Calculated properties

According to SCAN, Pb₂SbAuTe₅ in #156 (remark: doubtful: it includes the strain energy of another functional's geometry) has a formation energy per atom of -0.2 eV/atom.
According to GGA-PBE, Cs₂PbSnICl₅ in #47 has a formation energy per atom of -1.4 eV/atom.
According to MACE-MPA-0 (machine-learned potential), Pb₄Sn₃Se₇ in #160 has a formation energy per atom of -0.5 eV/atom.
At the DFT-LDA level, MnCoNi4Al4 in P4mm (remark: doubtful: it includes the strain energy of another functional's geometry) shows a formation energy per atom of -0.5 eV/atom.
According to GGA-PBEsol, Sb₂WO₆ in #41 has a formation energy per atom of -1.8 eV/atom.
According to PET-OMat-S (machine-learned potential), 1T-FeCl₂ in #164 (starting from the C2/m structure) (remark: doubtful: it includes the strain energy of another functional's geometry) has a formation energy per atom of -0.9 eV/atom. In the lab, FeCl2 (lawrencite, R-3m) shows a formation enthalpy of -341.8 kJ/mol, or -1.181 eV/atom (298 K).
At the GGA-PBEsol level, B2 TiRu shows a formation energy per atom of -0.8 eV/atom. When it is measured, the formation enthalpy is -154 kJ/mol, or -0.7981 eV/atom (calorimetry).
According to GGA-PBE, GeNbO₃ in #38 has a formation energy per atom of -1.8 eV/atom.
According to GGA-PBEsol, Au2MnSnS4 in I-42m has a formation energy per atom of -0.2 eV/atom.
At the GGA-PBEsol level, Ti₄PtNi₃Si₄ in #6 shows a formation energy per atom of -1.0 eV/atom.
At the GGA-PBE level, NbWSe₄ in #65 shows a formation energy per atom of -0.4 eV/atom.
According to r²SCAN, SrBi2TiO6 in P4/mmm has a formation energy per atom of -1.3 eV/atom.
At the WC level, GaAlO₃ in #8 (remark: doubtful: it includes the strain energy of another functional's geometry) shows a formation energy per atom of -2.4 eV/atom.
At the r²SCAN level, InGaPAs in C2 (C2 order) (remark: doubtful: it includes the strain energy of another functional's geometry) shows a formation energy per atom of -0.4 eV/atom.
According to PET-OMat-S (machine-learned potential), TiTa2Si6 in C222 has a formation energy per atom of -0.5 eV/atom.
According to GGA-PBEsol, PbBeSSe in Pmm2 has a formation energy per atom of -0.4 eV/atom.
According to MACE-MPA-0 (machine-learned potential), WP₂ in #194 has a formation energy per atom of -0.4 eV/atom.
At the MACE-MPA-0 (machine-learned potential) level, Cr3Re7 in P3m1 shows a formation energy per atom of 0.1 eV/atom.
According to PET-OMAD-S (machine-learned potential), HfSiTe in P4/nmm (remark: doubtful: it includes the strain energy of another functional's geometry) has a formation energy per atom of -0.8 eV/atom.
At the DFT-LDA level, Ge5Si7 in Cm (remark: doubtful: it includes the strain energy of another functional's geometry) shows a formation energy per atom of 0.0 eV/atom.
According to PBE+D3(BJ), InSb₃S₆ in #160 has a formation energy per atom of -0.4 eV/atom.
At the GGA-PBEsol level, V10Ge3Si3 in P-62m shows a formation energy per atom of -0.5 eV/atom.
At the MACE-MPA-0 (machine-learned potential) level, SrPbTi₂O₆ in #99 shows a formation energy per atom of -2.9 eV/atom.
According to PET-OMat-S (machine-learned potential), Pd5Mg3 in Pbam has a formation energy per atom of -0.6 eV/atom.
At the r²SCAN level, Hf₄Ta₂CN₅ in #164 shows a formation energy per atom of -1.6 eV/atom.
At the PW91 level, Ti₃VSi₄ in #47 (remark: doubtful: it includes the strain energy of another functional's geometry) shows a formation energy per atom of -0.4 eV/atom.
At the r²SCAN level, GeO₂ in #181 shows a formation energy per atom of -1.7 eV/atom. Measurements on GeO2 (phase not stated) find a formation enthalpy of -580 kJ/mol (298 K).
According to GGA-PBE, MnFeCo₂ in #123 has a formation energy per atom of -0.1 eV/atom.
According to r²SCAN, BaPbZrSnO6 in Pmmm (remark: doubtful: it includes the strain energy of another functional's geometry) has a formation energy per atom of -2.6 eV/atom.
At the GGA-PBE level, TiWCu4 in F-43m shows a formation energy per atom of 0.2 eV/atom.
According to PET-MAD-S 1.6+D3(BJ) (machine-learned potential), Hf₃Si₃N₈ in #146 has a formation energy per atom of -1.4 eV/atom.
At the vdW-DF level, Sn₂SiGe₃ in #156 (remark: doubtful: it includes the strain energy of another functional's geometry) shows a formation energy per atom of 0.2 eV/atom.